Simulation summary

Compound; Symmetry; Case; Functional; Remark; Result; lab value
W2SSe3; P3m1; neutral W vacancy (next to 3 S and 3 Se), 24-atom cell, from the pure elements; MACE-MPA-0+D3(BJ) (machine-learned potential); -; formation energy 3.6 eV; -
PbIn3Pd12; Im-3m; -; DFT-PBE; -; atomic volume 17 Å^3/atom; -
ordered Si0.125Ge0.875; P-43m; -; DFT (LDA); -; "polycrystalline transverse sound velocity 3.330 km/s; θ_D from elastic constants 393.6 K"; -
NiCoFe2B2; Fmm2; neutral vacant cobalt site, 36-atom host supercell, chemical potentials taken from the elemental phases; MACE-MPA-0 (machine-learned potential); -; formation energy 1.6 eV; -
Ti3GeAs4O2; P1; -; DFT-PBE; -; ω_max(Γ) of the simulation cell 682.6 1/cm; -
CuTaS3; Pnma; -; SevenNet-0 (machine-learned potential); -; atomic volume 20 Å^3/atom; volume 19.80 Å³/atom (diffraction)
Zn2MgCdO4; Amm2; -; RPBE+D3; doubtful: it includes the strain energy of another functional's geometry; CdZn3O4–CdMg3O4 mixing energy (Amm2 endmembers as reference) -2.921 meV per atom; -
SiO2(110) surface; I-4; thickness t = 12.5 Å; BKS (force field); doubtful; surface energy σ 2.5 J/m2; SiO2 (amorphous): mean surface energy 0.259 J/m² (296 K, surface enthalpy, dried precipitated silica gel, heat of solution calorimetry)
ordered Ga0.25In0.75N; P-43m; neutral interstitial indium, 32-atom host supercell, chemical potentials taken from the elemental phases; PBE+D3(BJ); doubtful: it includes the strain energy of another functional's geometry; formation energy 5.3 eV; -
bcc Fe(001) surface; -; thickness t = 9.9 Å; DFT-PBEsol; doubtful: it includes the strain energy of another functional's geometry; surface energy σ 3.0 J/m2; Fe (δ, Im-3m): mean surface energy 1.91 J/m² (at melting point, in argon, zero creep)
CaCN2; R-3m; gallium incorporated on the carbon sublattice, 1 out of 8; MACE-MPA-0 (machine-learned potential); -; substitution energy 3.5 eV; -
ordered W0.25Mo0.75C; Imm2; -; PET-MAD-S 1.6 (machine-learned potential); -; atomic volume 10 Å^3/atom; -
SnPbSSe(11-20) surface; R3m; thickness t = 6.3 Å; DFT-PBEsol; -; "⟨d_NN⟩ 2.638 Å; slab thickness between the outermost nuclei 4.113 Å; shortest interatomic distance 2.422 Å"; -
ordered Cd0.25Zn0.75O(11-20) surface; P3m1; thickness t = 4.9 Å; DFT (r2SCAN); -; theoretical minimum direct energy gap 1.686 eV; Cd0.25Zn0.75O (alloy, P63mc): band gap 2.46 eV (film, near-band-edge luminescence)
ZrHfGe2O8; P422; neutral vacant oxygen site, 24-atom host supercell, chemical potentials taken from the elemental phases; DFT-PBE; doubtful: it includes the strain energy of another functional's geometry; formation energy 3.6 eV; -
Al2CuIr; Pmmm; silicon incorporated on the aluminum sublattice, 6.25% Si doping, -3% biaxial strain in the (100) plane; PW91; -; DOS near E_F (about ±0.4 eV) 0.336 states/eV per atom; -
ordered Hf0.5Ti0.5O2(010) surface; P2_1/m; thickness t = 7.7 Å; DFT-PBEsol; -; ionization potential (IP) 7.5 eV; -
MgCuAl2; -; (001) film, about 14 Å thick; DFT (LDA); -; DOS near E_F (about ±0.2 eV) 0.353 states/eV per atom; -
ordered W0.5Mo0.5S2; C2/m; freestanding sheet, 1-layer; DFT-PBE; doubtful: it includes the strain energy of another functional's geometry; E_form -0.9 eV per atom; -
ZnZr2(100) surface; I4/mmm; thickness t = 8.2 Å; DFT (LDA); -; DOS near E_F (about ±0.2 eV) 1.187 states/eV per atom; -
SnO2; -; film, in (110) orientation,, around 7 Å in thickness; DFT-PBEsol; -; theoretical energy gap 1.5 eV; -
Cd2Hg2S3Se; Pmm2; -; DFT-PBE; doubtful; E_form -0.4 eV per atom; -
AgCuAl2O4; P-6m2; H substituting for O (next to 3 Al and 1 Cu), 1 in 16; SevenNet-0 (machine-learned potential); -; substitution energy 4.0 eV; -
3C-SiC; F-43m; Bi substituting for Si, 1 in 16; PBE+D3(BJ); doubtful; "cell spin magnetic moment 0.396 μB; maximum local spin moment 0.026 μB"; -